DFT results

According to HSE03, ScGa3Al2N6 (P3m1) (at 8 GPa) has a calculated smallest direct gap of 3.807 eV. At the r2SCAN+D4 level, Au5HCl4 (I4/mmm, tetragonal) (at 4.5 GPa) shows a calculated smallest direct gap of 0.380 eV. According to HSE06@PBE, Ga6AsN5 (P31m, trigonal) (-1.2% equibiaxial strain in (0001)) has a calculated smallest direct gap of 2.111 eV. At the PBE0@PBE level, SrCdF4 (R-3m, rhombohedral) (at 4 GPa) shows a calculated smallest direct gap of 7.641 eV. According to GW (G₀W₀@PBE), Cu2GaAlO4 (P2/m, monoclinic) has a calculated smallest direct gap of 2.456 eV. According to optB88-vdW, ordered Sn0.125Si0.875 (P-43m, cubic) (biaxially strained by +1% in the (001) plane, cell otherwise fixed) has a calculated smallest direct gap of 0.427 eV. According to PBEsol, Al3PAs2 (Imm2, orthorhombic) (at 6 GPa) has a calculated smallest direct gap of 1.327 eV. According to PBE, Pb2MoO5 (C2/m, monoclinic) (ε = +2% along [010], all other strain components zero) has a calculated smallest direct gap of 3.159 eV. In experiments on WMoS2Se2 (alloy, P63/mmc), the optical gap is 1.74 eV (nanostructure, UV-Vis absorbance). At the HSE06@PBE level, WMoS2Se2 (Pm, monoclinic) (-3% equibiaxial strain in (001)) shows a calculated smallest direct gap of 1.741 eV. As measured, ZnSnAs2 (I-42d) has a band gap of 0.7 eV (polycrystal, thermal gap from Arrhenius slope of high-temperature conductivity). At the PBE0 level, ZnSnAs2 (P-4m2) shows a calculated smallest direct gap of 0.966 eV. According to GW (G₀W₀@PBE), cubic BaCl2 (Fm-3m) (-1.5% uniaxial strain along [001]) has a calculated smallest direct gap of 7.760 eV. According to HSE06@PBE, NaOH (P4/nmm, tetragonal) has a calculated smallest direct gap of 5.253 eV. At the HSE03 level, Mg2Zn3SeTe4 (R3m, rhombohedral) shows a calculated smallest direct gap of 1.312 eV. As measured, unstrained SnO2 (rutile, P42/mnm) has a band gap of 3.8 eV (powder, UV-vis-NIR diffuse reflectance). At the PBE0@PBE level, anatase-type SnO2 (I41/amd) (+1% uniaxial strain along [001]) shows a calculated smallest direct gap of 4.635 eV. At the PBE0 level, PbTiO3 (Amm2, orthorhombic) (+1% equibiaxial strain in (001)) shows a calculated smallest direct gap of 4.389 eV. Measurements on LiNbO3 (R3c) find a smallest direct gap of 3.8 eV (single crystal, optical absorption). At the r2SCAN+D3(BJ) level, ilmenite-type LiNbO3 (R-3) shows a calculated smallest direct gap of 4.421 eV.